Calculated properties

crystal	symmetry	system	functional	remark	result	experimental value
Ni6Sc3La6H	No. 148	spin-unpolarized	DFT (r2SCAN)	-	enthalpy of formation -0.30 eV/atom	-
Si: the Si(001) surface with 1 C, 2 Si and 2 H added, structure c1cd03	-	-	PBEsol	-	total energy change from the initial state -0.16 eV	-
Ca3O4H2	No. 166	-	an optimally tuned hybrid	-	calculated E_gap 7.17 eV	-
germyldimethylamine at a process temperature of 120 °C	-	-	B3LYP-D3(BJ) energies with OrbMol vibrations in transition-state theory and a hole-coating simulation	-	log10 fractional coverage, slower-reacting surface -8.65	-
(Mg, Ag)-codoped CuGaO2 (10^20.7 and 10^17.4 cm⁻³, respectively) grown at 1100 °C and a hydrogen partial pressure of 10^−0.5 bar with anion share 0.6 and copper share 1	-	-	r2SCAN	hydrogen from H2 or its compound with the anion, whichever gives it the lower chemical potential; a lower limit	solid solubility as log10(atoms/cm³) 21.50	-
Mg2CN2Cl2	No. 164	-	G0W0@r2SCAN	-	minimum direct band gap Eg (G0W0 on r2SCAN) 6.73 eV; difference between the direct and fundamental band gaps (G0W0 from r2SCAN) 0.03 eV	-
NpTe2	No. 71	-	DFT (r2SCAN)	-	calculated density 8.50 g/cc; decomposition energy (negative if stable) -26 meV/atom; cohesion energy 4.23 eV/atom; Fermi-level density of states 0.31 per eV per atom	-
thallium metaborate (TlBO2)	No. 36	-	r2SCAN+rVV10	-	enthalpy of formation -1.92 eV/atom	-
LiKS	No. 129	-	r2SCAN+rVV10	-	average volume per atom 21.1 Å3/atom	-
Zn3Tl2Te4	No. 21	-	r2SCAN+rVV10	-	enthalpy of formation -0.39 eV/atom	-
W2PbO7	No. 36	-	HSE06+D3	-	calculated minimum direct energy gap 2.52 eV; calculated density 9.12 g/cc; decomposition energy (negative if stable) 149 meV/atom	-
Mg2ZnCl6	Cm	-	DFT (r2SCAN)	-	average volume per atom 22.8 Å3/atom	-
scandium oxybromide (ScOBr)	No. 129	-	HSE06+D3	-	average volume per atom 22.7 Å3/atom	ScOBr (Pmmn): volume 20.36 Å³/atom (293 K, diffraction)
Pt3La	No. 221	-	DFT-PBE	-	net magnetization 0.00 μ_B/atom	-
sodium cerate (Na2CeO3)	No. 12	-	hybrid DFT (HSE06)	-	calculated minimum direct energy gap 4.34 eV	-
thorium nitride iodide (ThNI)	No. 166	-	HSE06+D3	-	average volume per atom 25.0 Å3/atom	-